rhombohedral Cs2Rb2CdP2 in R-3m, #166 | DD-r2SCANH | calculated band gap: 1.79 eV
tetragonal AgHg2AlTe4 in I-42m, #121 | PBEsol | elastic constant C44: 22.05 GPa | Poisson's ratio (Hill average): 0.346 | longitudinal speed of sound in a polycrystal: 3.136 km/s | transverse speed of sound in a polycrystal: 1.521 km/s | elastic Debye temperature: 160.1 K
VCuNi in P-6m2, on the lattice of VPtNi | r2SCAN (remark: doubtful) | largest spin moment on one atom: 0.236 μB
YSc2InN4 in Pmmm | r2SCAN | energy of formation: -1.54 eV/atom
hexagonal HfNi6Sn in P-6m2, #187 | r2SCAN+rVV10 | energy of formation: -0.28 eV/atom
monoclinic AgCNS, +4.5% shear strain between [010] and [100] | r2SCAN (remark: doubtful: it relaxed to a cell whose proportions differ from the given one's by over 8%; without LO-TO splitting) | top optical phonon: 2186 cm-1; vs experiment: unstrained AgCNS (C2/c): highest zone-centre phonon 2150 cm⁻¹ (powder, Raman)
Cu2PbO2 in C2/c | HISS | volume: 15.4 Å³/atom; vs experiment: volume 15.08 Å³/atom (diffraction)
orthorhombic ZrGe in Cmcm, #63, -3% biaxial strain in the (001) plane | LDA | lowest optical phonon at the zone centre (negative if imaginary): 110.4 cm⁻¹
WMo8 in I4/mmm | HSE06 | volume: 15.5 Å³/atom
Ta4Mo3 in R-3m, on the lattice of V4Mo3 | r2SCAN | resistivity from phonons at 300 K (in the basal plane): 4.012 μΩ cm | resistivity from phonons at 300 K (along c): 4.132 μΩ cm | electron-phonon coupling constant λ: 0.248 | electrons' mean free path at 300 K: 18.85 nm
cubic ScNiAs in F-43m, #216, -0.5% biaxial strain in the (001) plane | r2SCAN (remark: without LO-TO splitting) | top optical phonon: 272 cm-1
Ga2Al3N5 in I4/mmm, at 4 GPa | r2SCAN | mean lattice thermal conductivity at 300 K: 29.37 W/(m K) | lattice thermal conductivity across the c axis at 300 K: 31.91 W/(m K) | mean lattice thermal conductivity at 300 K with a single isotope of each element: 29.60 W/(m K)
SrPbSSe in R3m | PET-OMAD-S (machine-learned potential) | elastic constant C44: 39.51 GPa | Poisson's ratio (Hill average): 0.272 | longitudinal speed of sound in a polycrystal: 3.723 km/s | transverse speed of sound in a polycrystal: 2.084 km/s | elastic Debye temperature: 227.9 K
rhombohedral NiPtO3 in R-3, #148 | r2SCAN | net moment: 0.00 μB/atom
Hg3SnS2Te2 in P3m1, at 6 GPa | PBEsol | volume: 27.5 Å³/atom
rhombohedral AlBP2 in R3m, #160, at 8 GPa | PET-OMat-S+D3(BJ) (machine-learned potential) | volume: 14.6 Å³/atom